Calculated properties

Compound	Symmetry	System	Method	Remark	Result	experimental value
zinc metatitanate	Pna2_1	(001) biaxial strain, ε = +1.5%	PBE	doubtful	unit-cell parameter a 5.427 Å; min. Zn–1NN distance 1.992 Å; largest Zn–ligand distance in the first coordination shell 2.133 Å	-
Hf2ScLaO7	C2/c	C2 site ordering, fraction of unlike pairs = 33%	revPBE	-	electron effective mass m* 0.69 m_e	-
Al2GaB3N6	Amm2	-	PET-OMAD-S+D3(BJ) (machine-learned potential)	without LO-TO splitting	maximum zone-center phonon frequency (no LO-TO splitting) 1282 1/cm	-
AlGa2LuS6	R3	-	MACE-MPA-0+D3(BJ) (machine-learned potential)	-	atomic volume 19.2 A^3/atom	-
CuNiSn	I4/mmm	-	PBEsol	-	calculated band gap Eg 0.00 eV	-
ZnHf3	Pmm2	-	PBE	without LO-TO splitting	maximum zone-center phonon frequency (no LO-TO splitting) 152 1/cm	-
AgMo	Cmmm	(010) biaxial strain, ε = +1.2%	PW91	doubtful: it relaxed to a cell whose proportions differ from the given one's by over 8%	calculated band gap Eg 0.00 eV	-
PbInSi	P6_3/mmc	-	MACE-MPA-0 (machine-learned potential)	-	lowest zone-center optical phonon frequency (negative if imaginary) -35.88 1/cm	-
aluminum orthoniobate	Imm2	(001) biaxial strain, ε = +3%	LDA	doubtful	electron effective mass m* 2.46 m_e	-
Al4AgNi2Co	Pmmm	-	SevenNet-l3i5 (machine-learned potential)	doubtful: it relaxed to a cell whose proportions differ from the given one's by over 8%	shear modulus (VRH average) 48.19 GPa; E_Hill 131.5 GPa	-
Ti2Hf2CN3	R3m	(0001) biaxial strain, ε = -1%	PET-OMat-S (machine-learned potential)	-	atomic volume 10.8 A^3/atom	-
niobium(IV) sulfide	-	two-dimensional structure	AM05	-	lowest zone-center optical phonon frequency (negative if imaginary) 215.6 1/cm	-
bismuth scandium oxide	P3m1	-	PBE0	-	calculated band gap Eg 3.01 eV	-
SiS2-type beryllium dibromide	-	uniaxial strain ε = -2.4% along [001]	HSE06@PBE	-	calculated band gap Eg 6.54 eV	-
Sn2Cu3Ni3	Pm	-	PBEsol	-	D(E) averaged from about 0.2 eV below to about 0.2 eV above EF 0.492 states/eV per atom	-
W3Cu	Fm-3m	-	LDA	-	N(EF) 1.140 states/eV per atom	-
KNbO3	P4mm	-2.25% uniaxial strain along [110]	r2SCAN	-	unit-cell parameter a 3.945 Å; cell parameter along the c axis 4.151 Å; crystal density 4.630 g/cm³; avg. NN distance rNN 2.079 Å; min. K–1NN distance 2.752 Å; largest K–ligand distance in the first coordination shell 2.961 Å	unstrained KNbO3 (perovskite type): density 4.62 g/cm³ (X-ray cell volume); unstrained KNbO3 (tetragonal, P4mm): a = 3.997, c = 4.063 Å
GaIn6P2As5	R3m	-	PBE+D4	-	atomic volume 27.1 A^3/atom	-
TiSiO4	P2	+1% biaxial strain in the (010) plane	PBE	-	atomic volume 17.0 A^3/atom	-
PtReTe4	P2/m	-	rev-vdW-DF2	-	net magnetic moment μ 0.10 μB per atom	-
Fe21Hf2C6	Fm-3m	-	PBE	-	E_f -0.05 eV/atom	-
Zn2CdO3	P3m1	-	PBE	-	atomic volume 13.7 A^3/atom	-
Cr3NiBi4	P-3m1	-	PBEsol	-	atomic volume 21.3 A^3/atom	-
NaYIr5Ag5	Cmm2	at 9 GPa	PBE+rVV10L	-	calculated band gap Eg 0.00 eV	-
gallium mononitride	-	-	PBEsol	without LO-TO splitting	maximum zone-center phonon frequency (no LO-TO splitting) 677 1/cm	highest zone-centre phonon 692 cm⁻¹ (300 K, inelastic x-ray scattering)
Ge3Si3N8	P-6	(0001) biaxial strain, ε = +1%	PBE	-	atomic volume 11.8 A^3/atom	-
Ca2ZrPtO6	C2/m	-	PBEsol	-	crystal density 6.447 g/cm³; avg. NN distance rNN 2.100 Å; unit-cell parameter a 10.02 Å; b 3.150 Å; cell parameter along the c axis 7.546 Å; cell angle beta (conventional cell) 90.10 degrees	-
trinickel tellurate	R3	-	PBE	-	maximum local spin moment 1.511 μB	ordered moment 2.03 μB (for Ni, neutron powder diffraction)
VNb2CsO8	P-3	-	PBE+U	-	E_f -2.68 eV/atom	-
Ga7As3Sb4	Cm	-	PET-OMAD-S (machine-learned potential)	-	shear modulus (VRH average) 31.01 GPa; E_Hill 77.77 GPa; Voigt-Reuss-Hill Poisson ratio ν_VRH 0.254; calculated Vickers hardness (empirical relation) 4.682 GPa; longitudinal wave velocity of the polycrystalline aggregate 4.136 km/s; transverse sound velocity vt of the polycrystalline aggregate 2.375 km/s	-
WGeSi	C2/m	(010) biaxial strain, ε = +2.4%	r2SCAN	-	calculated band gap Eg 0.00 eV	-
europium iron arsenide	I4/mmm	-	PBE	-	net magnetic moment μ 1.37 μB per atom	EuFe2As2 (Fmmm): saturation moment per atom 1.4 μB (in a saturating field, along c, 2 K, SQUID magnetometry)